With DFT (PBEsol), we obtain for HfNiSi2 (space group Pmn21) a cell parameter a of 3.837 Å, a lattice parameter b of 5.615 Å, a unit cell dimension c of 5.120 Å, a ρ of 8.831 g/cm³, a ⟨dNN⟩ of 2.438 Å and a closest atom–atom distance of 2.351 Å.

Calculations on trigonal In3P2As (space group P3m1) with DFT (PBEsol) yield a cell parameter a of 4.205 Å and a unit cell dimension c of 10.30 Å.

Calculations on Bi substituting for Sn (10-fold site) in PtAuSn4 (space group R-3m) (1 in 16) with DFT (PBE) yield a cell parameter a of 4.710 Å, a mean dopant-site bond length (CN = 10) of 3.192 Å and a volumetric strain based on volume per atom of 1.010 %.

With DFT (PBE), we obtain for Al substituting for Si in Ti2SiGe (space group Pmmm) (12.5% Al) a cell parameter a of 3.693 Å, a lattice parameter b of 3.815 Å, a unit cell dimension c of 4.399 Å, a mean dopant-site bond length (CN = 12) of 2.810 Å and a volumetric strain based on volume per atom of 0.282 %.

Measurements on NiSi2 (Fm-3m) find a = 5.407 Å (bulk) and a density of 4.803 g/cm³ (cubic). Calculations on NiSi2 (space group Fm-3m) with DFT (PBE) yield a cell parameter a of 5.449 Å, a ρ of 4.716 g/cm³, a ⟨dNN⟩ of 2.359 Å and a mean Ni–neighbor distance (8 nearest neighbors) of 2.359 Å.

Calculations on a free-standing 2D crystal of SnGeH with DFT (PBE) yield a cell parameter a of 4.395 Å and a thickness t measured between outermost atomic centres of 7.651 Å.

Calculations on Pb_Ga in trigonal GaAlNP (space group P3m1) (biaxially strained by +2% in the ordered crystal's own (0001) plane, 1 out of 9) with DFT (PBEsol) yield a cell parameter a of 3.526 Å, a unit cell dimension c of 5.838 Å, a mean shortest interatomic distance from the doping site of 2.299 Å and a volumetric strain based on volume per atom of 1.619 %.

Calculations on rhombohedral Zr3Ge3N8 (space group R3) with DFT (PBEsol) yield a cell parameter a of 9.412 Å and a unit cell dimension c of 6.835 Å.

Experiment gives K2HgO2 (I4/mmm) a = 3.92, c = 13.974 Å (diffraction). Calculations on tetragonal K2HgO2 (space group I4/mmm) with DFT (PBEsol) yield a cell parameter a of 3.892 Å, a unit cell dimension c of 13.95 Å, a ρ of 4.886 g/cm³, a ⟨dNN⟩ of 2.239 Å and a mean K–neighbor distance (5 nearest neighbors) of 2.749 Å.

Calculations on NiCo2S4 (space group I41/amd) with DFT (PBEsol) yield a cell parameter a of 6.500 Å and a unit cell dimension c of 9.209 Å.

Calculations on orthorhombic Ti2CN (space group Pmmn) with DFT (PBEsol) yield a cell parameter a of 3.004 Å, a lattice parameter b of 4.245 Å, a unit cell dimension c of 6.022 Å, a ρ of 5.266 g/cm³, a ⟨dNN⟩ of 2.113 Å and a closest atom–atom distance of 2.104 Å.

Calculations on tetragonal Sr2HfSnO6 (space group I4/m) with DFT (PBEsol) yield a cell parameter a of 5.698 Å, a unit cell dimension c of 8.220 Å, a ρ of 7.072 g/cm³, a ⟨dNN⟩ of 2.164 Å and a mean Sr–neighbor distance (8 nearest neighbors) of 2.724 Å.

With DFT (PBE), we obtain for hexagonal MoRu (space group P-6m2) a cell parameter a of 2.767 Å and a unit cell dimension c of 4.445 Å.

Calculations on Sb_Se in trigonal MoVS3Se (space group P3m1) (1-in-4 replacement) with PBE+D3(BJ) yield a cell parameter a of 3.176 Å, a unit cell dimension c of 11.91 Å, a mean dopant-site bond length (CN = 3) of 2.812 Å and a volumetric strain based on volume per atom of -0.357 %.

With r2SCAN meta-GGA, we obtain for Mg substituting for Cd in Nb2Cd3P4 (space group P-43m) (1 in 12) a cell parameter a of 5.833 Å, a mean dopant-site bond length (CN = 4) of 2.496 Å and a volumetric strain based on volume per atom of -0.282 %.

Calculations on monoclinic Hf2TiN3 (space group C2/m) with DFT (PBEsol) yield a cell parameter a of 5.411 Å, a lattice parameter b of 9.362 Å, a unit cell dimension c of 3.128 Å, a ρ of 11.47 g/cm³, a ⟨dNN⟩ of 2.194 Å and a mean Ti–neighbor distance (6 nearest neighbors) of 2.199 Å.

Calculations on Sn3Ge3N8 (space group P-6) with DFT (PBE) yield a cell parameter a of 8.512 Å and a unit cell dimension c of 3.278 Å.

With PBE+D3(BJ), we obtain for Sb_S in 1T-TiS2 (+1.5% biaxial strain in the (0001) plane, 1/18 doping) a cell parameter a of 3.412 Å, a unit cell dimension c of 5.519 Å, a mean dopant-site bond length (CN = 3) of 2.839 Å and a volumetric strain based on volume per atom of 0.645 %.

With r2SCAN meta-GGA, we obtain for Te_Br in CsCl-type KBr (1-in-16 replacement) a cell parameter a of 4.001 Å, a mean dopant-site bond length (CN = 8) of 3.553 Å and a volumetric strain based on volume per atom of 1.987 %.

With DFT (PBEsol), we obtain for Cu_Zn (site 2 of 3) in 6H-ZnS (1-in-18 replacement) a cell parameter a of 3.776 Å, a unit cell dimension c of 18.58 Å, a mean dopant-site bond length (CN = 4) of 2.268 Å and a volumetric strain based on volume per atom of -0.775 %.

Calculations on Pb2FeTaO6 (space group Fm-3m) with r2SCAN meta-GGA (remark: not the ground state) yield a cell parameter a of 8.000 Å.

Calculations on trigonal InAlAsSb (space group P3m1) with DFT-LDA yield a cell parameter a of 4.261 Å and a unit cell dimension c of 7.084 Å.

Calculations on orthorhombic CoNi3Si8 (space group Cmmm) with DFT (PBEsol) yield a cell parameter a of 7.576 Å, a lattice parameter b of 10.67 Å and a unit cell dimension c of 3.795 Å.

With r2SCAN meta-GGA, we obtain for Al substituting for Si in zinc-blende SiGe (space group F-43m) (1 in 16) a cell parameter a of 5.555 Å, a mean dopant-site bond length (CN = 4) of 2.448 Å and a volumetric strain based on volume per atom of 0.586 %.

Calculations on trigonal Ca3Hg3As2P (space group P3) with DFT (PBE) yield a cell parameter a of 7.728 Å and a unit cell dimension c of 4.241 Å.

Calculations on orthorhombic CdZn2O3 (space group Imm2) with DFT (PBEsol) yield a cell parameter a of 3.302 Å, a lattice parameter b of 10.01 Å and a unit cell dimension c of 4.730 Å.

Calculations on Cd_Zn in monoclinic Hg2ZnTe3 (space group Cm) (1-in-5 replacement) with DFT-LDA yield a cell parameter a of 7.739 Å, a lattice parameter b of 13.40 Å, a unit cell dimension c of 4.450 Å, a mean dopant-site bond length (CN = 4) of 2.768 Å and a volumetric strain based on volume per atom of 1.349 %.

With r2SCAN meta-GGA, we obtain for S_F in wurtzite LiF (1-in-18 replacement) a cell parameter a of 3.108 Å, a unit cell dimension c of 4.928 Å, a mean dopant-site bond length (CN = 4) of 2.330 Å and a volumetric strain based on volume per atom of 5.318 %.

Calculations on P_N in zinc-blende AlN (1-in-27 replacement) with DFT (PBEsol) yield a cell parameter a of 4.418 Å, a mean dopant-site bond length (CN = 4) of 2.175 Å and a volumetric strain based on volume per atom of 2.806 %.

Experimentally, CsTlF3 (Fm-3m) has a = 9.545 Å (synchrotron powder XRD). With DFT (PBE), we obtain for CsTlF3 (space group Fm-3m) a cell parameter a of 9.750 Å, a ρ of 5.650 g/cm³, a ⟨dNN⟩ of 2.505 Å and a mean Cs–neighbor distance (12 nearest neighbors) of 3.455 Å.

With DFT (PBEsol), we obtain for Zr_Ti in orthorhombic Ti2WSi6 (space group C222) (1-in-8 replacement) a cell parameter a of 4.695 Å, a lattice parameter b of 8.133 Å, a unit cell dimension c of 6.498 Å, a mean dopant-site bond length (CN = 10) of 2.703 Å and a volumetric strain based on volume per atom of 1.472 %.

With DFT (PBE), we obtain for Au_Pt (next to 3 Fe, 1 Mo and 4 Sn) in rhombohedral MoFePt2Sn2 (space group R3m) (1-in-8 replacement) a cell parameter a of 4.372 Å, a unit cell dimension c of 21.82 Å, a mean dopant-site bond length (CN = 8) of 2.733 Å and a volumetric strain based on volume per atom of 0.814 %.